Computed values

NbPtAl [F-43m], temperature: 300, doping: 20 by r2SCAN with spin-orbit coupling => n-type conductivity mass at room temperature and a doping level of 10²⁰ cm⁻³ 0.20 mₑ, maximum n-type power factor at room temperature (τ = 10 fs) 6.1 μW/(cm K²), best-axis power factor S²σ at optimal electron doping at room temperature for a relaxation time of 10 fs 6.1 μW/(cm K²), inertial (conductivity) effective mass at room temperature with 10²⁰ holes/cm³ 0.30 mₑ, power factor S²σ at optimal hole doping at room temperature for a relaxation time of 10 fs 23.6 μW/(cm K²), doping-optimized p-type power factor along the most favorable axis at room temperature for a 10 fs scattering time 23.6 μW/(cm K²)
Se2S [C2] by HSE06 hybrid DFT => computed minimum direct energy gap 2.25 eV, computed band-gap energy (incl. SOC) 2.04 eV
Ti2TaO2N3 (041) [Cmcm] by r2SCAN meta-GGA => surface energy per unit area 1.18 J/m^2
La2Cu2Te (01-18) [R-3m] by r2SCAN meta-GGA => surface energy per unit area 0.79 J/m^2
Si15C13O4 [I-4m2] by r2SCAN+rVV10 => heat of formation -0.75 eV/atom
MgZn3O4 [Cm] by r2SCAN meta-GGA => computed E_g 1.82 eV [expt.: MgZn3O4 (alloy, P63mc): band gap 3.83 eV (film, optical absorption)]
tetragonal potassium antimony hexafluoride (110) [P42/mcm] by r2SCAN meta-GGA => surface energy per unit area 0.17 J/m^2
Sn3GeTe4 [R3m], neutral Te monovacancy by r2SCAN+rVV10 => total magnetic moment difference (cell with one vacancy minus perfect cell) 0.00 μ_B
Y3ScSb4 [Pm-3m] by r2SCAN+rVV10 => cell volume per atom 28.6 Å3/atom
Na2Mn3O7 [P-1] by r2SCAN+U => computed E_g 2.09 eV
ThCr4C4 [I4/m], neutral C vacancy, C-rich by r2SCAN meta-GGA => ΔE_f 1.70 eV
Sc10RuSn5N [Cm] by r2SCAN meta-GGA (remark: the magnetic order is undecided) => max. atomic moment 0.24 μ_B, magnetisation μ_0M 0.00 T, magnitude of the spin polarisation P at the Fermi energy 0.00 %
CaUZr22O24N16 [Pm] by r2SCANh => heat of formation -2.91 eV/atom
Li8Cu7In16S32 [P-4], no spin by r2SCAN meta-GGA => cell volume per atom 22.2 Å3/atom
Ni3Al2Se6 [P-3m1] by r2SCAN+rVV10 => computed minimum direct energy gap 1.02 eV
CsGaSe2-mC64 [C2/c] by r2SCAN meta-GGA => cell volume per atom 32.4 Å3/atom
LaAl2N3 [Cmc21] by DD-RSH-CAM with spin-orbit coupling => computed E_g 3.22 eV
ScHf9N12 [C2/m], slab: large by RPBE => energy of hydrogen adsorption with the revised Perdew–Burke–Ernzerhof (RPBE) functional -0.10 eV
NaLa(CN2)2 [I422], (100) surface by r2SCAN meta-GGA => surface energy per unit area 0.68 J/m^2
Zn2Be8PoTe9 [P1] by r2SCAN+rVV10 => heat of formation -0.43 eV/atom
Ti6Ru8Sb3 [P3m1] by r2SCAN meta-GGA => net spin moment 0.00 Bohr magnetons per atom
Sr3SnSeS3 (210) [Pm-3m] by r2SCAN meta-GGA => surface energy per unit area 0.54 J/m^2
MgV2O5 [Cmcm] by r2SCAN+U+rVV10 => mass density 3.42 g/cc, decomposition energy (negative if stable) 41 meV atom⁻¹
Lu3Y4Pd4 [I4/mmm] by r2SCAN meta-GGA => max. atomic moment 0.11 μ_B, magnetisation μ_0M 0.00 T, magnitude of the spin polarisation P at the Fermi energy 0.00 %, FM stabilisation energy against the most favourable competing order -54 meV per magnetic atom
Ta4SeS (001) [P4/nmm] by DFT-LDA => surface energy per unit area 0.16 J/m^2
BaPb2TeSe2 (01-12) [P-3m1] by r2SCAN+rVV10 => surface energy per unit area 0.37 J/m^2
La6AgSb5 [C2/m], ion: La, by: vacancy, directions: 1 by a learned potential (on structures that it relaxed and DFT didn't) => activation energy for lanthanum migration by the vacancy mechanism along the most favourable path, from a machine-learned interatomic potential 2.26 eV
Li3AlHfO5 [Cm], neutral O monovacancy by r2SCAN meta-GGA => total magnetic moment difference (cell with one vacancy minus perfect cell) 0.00 μ_B
SrPd5 [P6/mmm], (11-20) surface by r2SCAN meta-GGA => surface energy per unit area 1.38 J/m^2
ZrNiGe (21-31) [P-62m], no spin by r2SCAN+rVV10 => surface energy per unit area 2.16 J/m^2
Ag4Zn3 [I4/mmm], (107) surface by r2SCAN meta-GGA => WF 4.55 eV
Mo3NiPt2 [Pmma] by r2SCAN meta-GGA => mass density 14.09 g/cc, decomposition energy (negative if stable) 30 meV atom⁻¹, cohesive energy per atom 5.68 eV/atom, DOS at E_F 0.75 per eV per atom